DFT results

Formula & Space group & System & Functional & Remark & Result & experiment \\
\hline
Nb2Cd3Ir3 & R-3m & 2 + 2 superlattice & optPBE-vdW & - & volume 17 Å³ per atom & - \\
Ge2 La1 Ni1 & #63 & - & HSEsol & - & theoretical band gap 0.0 eV & - \\
B4 Mo1 Nb1 & #191 & (1+1) SL & PET-OMAD-S (machine-learned potential) & - & bulk modulus 267 GPa & - \\
Zr2Si & I4/mcm & - & DFT-r2SCAN & - & volume 19 Å³ per atom & volume = 19.29 Å³/atom (diffraction) \\
La2 S3 & #11 & - & DFT-PBEsol & - & density 4.769 g/cm³; mean distance to the nearest neighbour 2.812 Å; lattice constant a 7.847 Å; lattice constant b 4.077 Å; lattice constant c 8.148 Å; β of the conventional cell 92.53 ° & La2 S3 (phase not stated): density = 4.98 g/cm³ (X-ray) \\
K1 O2 Rb1 & #39 & (1+1) SL & mBEEF & - & onset of strong absorption (10 per μm) 3.683 eV; reflectance at 589 nm 5.882 %; refractive index at 589 nm 1.640; extinction coefficient at 589 nm 0.000; refractive index at 193 nm 1.826; extinction coefficient at 193 nm 0.234 & - \\
Cr1 Fe1 Pt6 & #123 & (1+1) SL & PBEsol+SOC & - & density of states within about 0.4 eV of the Fermi level 1.182 states/eV per atom; largest spin moment on one atom 3.207 μB; largest orbital moment on one atom, in size 0.184 μB & - \\
AgAuAl2 & Pm & 3 + 3 superlattice & DFT-PBEsol & - & density of states within about 0.4 eV of the Fermi level 0.221 states/eV per atom & - \\
Co3 Ga1 Sc2 Zr2 & #99 & (2+2) SL & DFT-PBEsol & - & formation energy -0.4 eV per atom & - \\
Al2 Pt1 Rh2 Ti2 & #160 & (1+1) SL & DFT-PBEsol & - & transverse speed of sound in a polycrystal 3.274 km/s; elastic Debye temperature 437.7 K & - \\
TaW3 & Fm-3m & - & AM05 & doubtful: it includes the strain energy of another functional's geometry & formation energy -0.1 eV per atom & - \\
PbAt2 & - & sheet, two layers, turned 180°, At over a deeper At & rev-vdW-DF2 & - & theoretical smallest direct gap 1.878 eV & - \\
Ni1 Ru1 Si2 Sr1 & #119 & - & TM & doubtful: it includes the strain energy of another functional's geometry & formation energy -0.6 eV per atom & - \\
Ir1 Rh1 Ti1 Zn1 & #216 & - & AM05 & doubtful: the average over energy may be far from the value at the Fermi level itself, and can even change the other way & density of states within about 0.4 eV of the Fermi level 0.268 states/eV per atom & - \\
Te4 V1 Zr1 & #164 & (2+2) SL & BEEF-vdW & - & formation energy -0.6 eV per atom & - \\
Ge1 Nb1 Ni1 & #62 & - & DFT-r2SCAN & - & volume 14 Å³ per atom & - \\
Al2 Ni1 & #225 & - & SCAN & doubtful: it includes the strain energy of another functional's geometry & formation energy -0.5 eV per atom & - \\
Ba1 Mg2 Si2 Sr1 & #99 & - & AM05 & - & density of states within about 0.4 eV of the Fermi level 0.156 states/eV per atom & - \\
Mn1 Mo2 O8 Zn1 & #3 & (1+1) SL & DFT-r2SCAN & - & electron effective mass 1.40 electron masses & - \\
Cu1 Ni3 Rh1 Ta1 & #160 & - & DFT-PBEsol & - & formation energy -0.3 eV per atom & - \\
B4 Hf1 Zr1 & #191 & (1+1) SL & DFT (LDA) & - & elastic constant C33 499.6 GPa; elastic constant C44 284.6 GPa; Poisson's ratio (Hill average) 0.136; longitudinal speed of sound in a polycrystal 8.340 km/s; transverse speed of sound in a polycrystal 5.414 km/s; elastic Debye temperature 828.8 K & - \\
Al1 B1 Ga2 P3 Sb1 & #156 & (1+1) SL & HSEsol & - & theoretical band gap 0.0 eV & - \\
Co1 Rh1 Zr4 & #123 & (1+1) SL & WC & - & density of states within about 0.4 eV of the Fermi level 1.007 states/eV per atom; spin polarisation near the Fermi level -4.48 %; largest spin moment on one atom 0.789 μB & - \\
CsSnClBr2 & Amm2 & - & DFT-r2SCAN & doubtful: it includes the strain energy of another functional's geometry & formation energy -1.5 eV per atom & - \\
Co1 Ti1 & #221 & - & MACE-MPA-0 (machine-learned potential) & - & volume 13 Å³ per atom & - \\
Ag1 Ga1 Pt2 & #123 & - & WC & - & theoretical band gap 0.0 eV & - \\
Ta2 V1 & #123 & - & DFT-HSE06 & - & volume 17 Å³ per atom & - \\
Cu2 Sc1 & #74 & - & DFT-HSE06 & - & density of states within about 0.4 eV of the Fermi level 0.532 states/eV per atom & - \\
Hf4 Sn1 Zn1 & #123 & (1+1) SL & SCAN & - & density of states within about 0.4 eV of the Fermi level 0.592 states/eV per atom & - \\
Mn3 Rh1 Zr4 & #123 & - & DFT-r2SCAN & - & formation energy -0.2 eV per atom & - \\
N2 Nb1 Sc1 & #160 & - & DFT-r2SCAN & doubtful: the gap is so narrow that the bands may be inverted & hole mass (harmonic mean over directions) 0.075 m_e & - \\
Co1 Fe1 Hf2 Ni2 Zr2 & #38 & (2+2) SL & DFT-r2SCAN & - & mean distance from Fe to its 9 nearest neighbours 2.665 Å & - \\